Computed values

| Formula | Space group | System | expt. | Theory | Remark | Result |
|---|---|---|---|---|---|---|
| CaLa<sub>2</sub>P | No. 166 | - | - | PET-OMat-S (machine-learned potential) | - | mean atomic volume 36.8 Å^3/atom |
| Ba<sub>3</sub>Cl<sub>2</sub>O<sub>5</sub>Tb<sub>2</sub> | No. 139 | substitutional Br on the Cl site (Br<sub>Cl</sub>), 1 in every 4 substituted | - | DFT-r2SCAN | doubtful | substitutional energy 0.44 eV |
| Al<sub>3</sub>GaIn<sub>2</sub>P<sub>6</sub> | No. 6 | neutral P vacancy defect (Vac<sub>P</sub>) (next to 3 Al and 1 Ga), 24 atoms per supercell | - | r2SCAN+rVV10 | - | theoretical widest band gap in the vicinity of the Fermi level 0.288 eV; theoretical energy of the lowest unoccupied state relative to the highest occupied state 0.000 eV |
| CaAl2Te4 | P4/nbm | (100) surface, 4.0 Å film | - | GAM | - | E<sub>surf</sub> 0.14 J/m² |
| Al<sub>2</sub>AsIn<sub>2</sub>Sb<sub>3</sub> | No. 6 | neutral In vacancy defect (Vac<sub>In</sub>) (next to 4 Sb), 32 atoms per supercell | - | OFR2 | - | total spin moment m<sub>s</sub> of the cell 0.999 Bohr magnetons; max. atomic spin moment m<sub>s</sub> 0.166 Bohr magnetons |
| AgBr<sub>2</sub>Cs | No. 129 | - | - | DFT-HSE06 | - | enthalpy of formation -1.28 eV atom⁻¹ |
| Cu<sub>3</sub>PSe<sub>4</sub> (copper selenophosphate) | No. 121 | substitutional Sb on the P site (Sb<sub>P</sub>), 1 in every 5 substituted | - | MACE-MPA-0 (machine-learned potential) | - | substitutional energy -0.10 eV |
| ordered MoSe<sub>1.6</sub>Te<sub>0.4</sub> | - | substitutional Sc on the Mo site (Sc<sub>Mo</sub>) (site 4 of 5) in a sheet, 20% Sc-doped | - | DFT-HSE06 | - | workfunction 5.32 eV |
| Bi<sub>8</sub>Ni<sub>3</sub>Y<sub>4</sub> | No. 115 | neutral Ni interstitial (Ni<sub>i</sub>), 30 atoms per supercell | - | optB86b-vdW | - | density of electronic states g(E) within roughly 0.4 eV on either side of the Fermi level 0.579 states/eV per atom |
| In<sub>2</sub>Pd<sub>3</sub>S<sub>2</sub> | No. 166 | neutral O interstitial (O<sub>i</sub>), 28-atom cell, μ<sub>i</sub> = μ<sub>i</sub>(pure element) | - | DFT-r2SCAN | - | formation energy E<sub>f</sub> -0.22 eV |
| Cd<sub>2</sub>HgS<sub>3</sub> | No. 186 | neutral H interstitial (H<sub>i</sub>), 36-atom cell, μ<sub>i</sub> = μ<sub>i</sub>(pure element) | - | vdW-DF-cx | doubtful: it includes the strain energy of another functional's geometry | formation energy E<sub>f</sub> 1.34 eV |
| ordered Si<sub>3.5</sub>Ge<sub>2.5</sub>C | No. 5 | neutral C-on-Ge antisite (C<sub>Ge</sub>) (site 3 of 3), 56-atom cell, μ<sub>i</sub> = μ<sub>i</sub>(pure element) | - | DFT-r2SCAN | - | formation energy E<sub>f</sub> 1.66 eV |
| C<sub>3</sub>N | No. 65 | neutral N vacancy defect (Vac<sub>N</sub>), C-rich environment, 32 atoms per supercell | - | r2SCAN+D3(BJ) | - | formation energy E<sub>f</sub> 4.58 eV |
| VW2Si6 | C222 | neutral C interstitial, 36-atom cell, from the pure elements | - | DFT-PBEsol | - | formation energy E<sub>f</sub> 4.20 eV |
| CuNiV<sub>2</sub> (110) surface | No. 123 | thickness t = 5.3 Å | - | r2SCAN+rVV10 | - | theoretical VBM–CBM gap 0.00 eV |
| Bi<sub>4</sub>MoO<sub>12</sub>W | No. 8 | - | Bi4MoO12W (alloy, Pca21): band gap = 2.59 eV (diffuse reflectance) | DFT (LDA) | - | theoretical VBM–CBM gap 1.59 eV |
| Rh<sub>2</sub>Ta | No. 141 | - | - | r2SCAN+SOC | - | density of electronic states g(E) within roughly 0.4 eV on either side of the Fermi level 0.530 states/eV per atom |
| Au2Ag | I4/mmm | - | - | DFT (LDA) | - | density of electronic states g(E) within roughly 0.2 eV on either side of the Fermi level 0.315 states/eV per atom; mean Fermi speed 10.71 10⁵ m/s |
| H<sub>4</sub>HfSe<sub>2</sub>Zr | No. 6 | - | - | GW (G0W0@PBEsol) | - | theoretical VBM–CBM gap 1.12 eV |
| AlB2-type scandium diboride | - | substitutional Ga on the Sc site (Ga<sub>Sc</sub>), 25% Ga-doped | - | SOGGA | - | density of electronic states g(E) within roughly 0.4 eV on either side of the Fermi level 0.299 states/eV per atom |
| CCrNW (11-20) surface | No. 156 | thickness t = 7.0 Å | - | SCAN+rVV10 | - | density of electronic states g(E) within roughly 0.2 eV on either side of the Fermi level 0.419 states/eV per atom |
| BaMgBiF | P4/nmm | (100) surface, 13.9 Å film | bulk BaMgBiF (LaOAgS-type (1111) tetragonal, P4/nmm): band gap = 0.9 eV (powder, diffuse reflectance) | r2SCAN+D3(BJ)-ATM | - | theoretical minimum direct band gap 1.218 eV |
| Sr2Pd3AlSi4 | P-4m2 | neutral Al interstitial, 30-atom cell, from the pure elements | - | DFT-PBEsol | doubtful: the cell, or its vacuum, may be too small for this result | formation energy E<sub>f</sub> 1.73 eV |
| Ti6CoSe2 | P-62m | - | - | DFT-r2SCAN | - | unit-cell parameter a 6.914 Å; cell parameter along the c axis 3.350 Å; ρ 6.035 g/cm3; mean nearest-neighbour distance 2.544 Å; minimum distance between any two atoms 2.388 Å |